- Co2RuSn [Fm-3m]: HSE12s (remark: doubtful: the cell is unstable against strain in DFT) polycrystalline longitudinal sound velocity 4.749 km s⁻¹, polycrystalline transverse sound velocity 2.542 km s⁻¹, Debye characteristic temperature from elastic data 343.9 K
- B4Al3NP6 [R3m]: DFT (PBEsol) DOS within ~0.4 eV of E_F 0.114 states/eV per atom
- ScRhPt2 [P4/mmm]: DFT-LDA DOS within ~0.2 eV of E_F 0.782 states/eV per atom, average Fermi velocity 4.413 10⁵ m/s
- Sr2ZnCd3Al2Si2 [C2]: HISS+SOC DOS within ~0.4 eV of E_F 0.197 states/eV per atom
- B4PAsSb2 [Amm2]: vdW-DF3-opt2 softest optical mode frequency at q = 0 (negative if unstable) 95.56 1/cm
- AgCuAl4 [P4/mmm]: MACE-MPA-0 (machine-learned potential) G_Hill 37.56 GPa, VRH-averaged elastic modulus E 98.60 GPa, elastic stiffness constant C11 137.8 GPa, elastic stiffness constant C12 56.07 GPa, elastic stiffness constant C13 70.34 GPa, elastic stiffness constant C33 120.5 GPa
- NbV2Si6 [C222]: MS2 DOS within ~0.2 eV of E_F 0.468 states/eV per atom
- Pb4GeSe3Te2 [R3m]: DD-r2SCANH (remark: doubtful: the cells may differ in a second way, such as a distortion that only some of them made, so their differences needn't come from the stated change) calculated smallest direct gap 0.596 eV
- Cs5F4Cl [C2/m], +1.12% shear strain between [100] and [010]: HISS+SOC calculated band gap E_g 7.2 eV
- CuCdZnO3 [P-3m1]: DFT-LDA (remark: doubtful: it includes the strain energy of another functional's geometry) ΔH_f -1.1 eV/atom
- NaScS2 [P-3m1]: DFT (PBEsol) Debye characteristic temperature from elastic data 426.5 K
- TiRhCuGa [F-43m]: HSE06 hybrid DFT (remark: without LO-TO splitting) highest optical phonon frequency at Γ 246 1/cm
- LuInV2O8 [I-4m2]: PET-MAD-S 1.6 (machine-learned potential) (remark: doubtful: the cell is unstable against strain in DFT) K_0 152 GPa
- CdIn2SnO6 [R3], [1-100] axis strained uniaxially by +3%: SevenNet-0 (machine-learned potential) elastic strain energy 5.136 meV per atom, stress along the uniaxial loading direction (positive for tension) 4.063 GPa
- BeCd2ZnTe4 [R3m], (0001) in-plane biaxial strain of +3%: DFT (PBEsol) (remark: without LO-TO splitting) highest optical phonon frequency at Γ 461 1/cm
- Mn3Si (trimanganese silicide) [P6_3/mmc], same cell size and shape as Mn3Ge: PBEsol+DMFT calculated band gap E_g 0.0 eV; vs expt.: unstrained Mn3Si (Fm-3m): band gap = 0 eV (a metal, no gap)